Simulation summary

1. D023 HfAl3 (I4/mmm), (100)-plane biaxial strain: +1.5%: r2SCAN meta-GGA length of lattice vector c 17.31 Å, ρ 6.263 g/cm^3, mean nearest-neighbor separation 2.820 Å, minimum distance from Al to its nearest neighbors 2.819 Å, longest Al bond length in the first coordination shell 3.025 Å, out-of-plane strain normal to (100) -0.794 % [measured: unstrained HfAl3 (I4/mmm): a = 3.99, c = 17.15 Å (X-ray diffraction), density = 6.31 g/cm³ (X-ray)]
2. α-GaAsO4, (10-10)-plane biaxial strain: +1.6%: GGA-PBEsol length of lattice vector c 11.68 Å, ρ 4.090 g/cm^3, mean nearest-neighbor separation 1.730 Å, minimum distance from O to its nearest neighbors 1.706 Å, longest O bond length in the first coordination shell 1.845 Å, out-of-plane strain normal to (10-10) -1.232 % [measured: unstrained GaAsO4 (P3121): a = 4.993, c = 11.366 Å (293 K, diffraction); unstrained GaAsO4 (hexagonal, P3121): density = 4.2 g/cm³ (calculated from X-ray cell)]
3. CuAgInSn (P3m1), (10-10)-plane biaxial strain: +3%: GGA-PBEsol length of lattice vector c 5.412 Å, ρ 7.879 g/cm^3, mean nearest-neighbor separation 2.616 Å, minimum distance from Cu to its nearest neighbors 2.575 Å, longest Cu bond length in the first coordination shell 2.756 Å, out-of-plane strain normal to (10-10) -3.019 %
4. SiC (P3m1), (10-10)-plane biaxial strain: +2.4%: GGA-PBEsol length of lattice vector c 12.89 Å, ρ 3.097 g/cm^3, mean nearest-neighbor separation 1.893 Å, minimum distance from C to its nearest neighbors 1.892 Å, longest C bond length in the first coordination shell 1.932 Å, out-of-plane strain normal to (10-10) -0.779 % [measured: unstrained SiC (phase not stated): density = 3.2 g/cm³ (filament)]
5. FeRuCo3Ni3 (P-4m2), +2% uniaxial strain along [100]: GGA-PBE length of lattice vector c 7.004 Å, ρ 9.207 g/cm^3, mean nearest-neighbor separation 2.487 Å, minimum distance from Ru to its nearest neighbors 2.518 Å, longest Ru bond length in the first coordination shell 2.569 Å, mean lateral strain ε_lat -0.688 %
6. alpha-LiGaO2, uniaxially strained by -1.2% along [11-20]: GGA-PBEsol length of lattice vector c 14.46 Å, ρ 5.127 g/cm^3, mean nearest-neighbor separation 2.026 Å, minimum distance from O to its nearest neighbors 1.994 Å, longest O bond length in the first coordination shell 2.155 Å, mean lateral strain ε_lat 0.285 % [measured: unstrained LiGaO2 (orthorhombic, class 2mm, Pna21): density = 4.19 g/cm³; unstrained LiGaO2 (α, trigonal, R-3m): a = 2.911, c = 14.47 Å]
7. ordered Hf0.2Zr0.8N (I4/m), (100)-plane biaxial strain: +3.6%: GGA-PBE length of lattice vector c 4.751 Å, ρ 8.030 g/cm^3, mean nearest-neighbor separation 2.261 Å, minimum distance from N to its nearest neighbors 2.235 Å, longest N bond length in the first coordination shell 2.390 Å, out-of-plane strain normal to (100) -1.877 %
8. K4ZnBiAs (R3m), (10-10)-plane biaxial strain: -1%: GGA-PBE length of lattice vector c 28.13 Å, ρ 2.910 g/cm^3, mean nearest-neighbor separation 3.033 Å, minimum distance from As to its nearest neighbors 2.309 Å, longest As bond length in the first coordination shell 2.309 Å, out-of-plane strain normal to (10-10) 0.579 %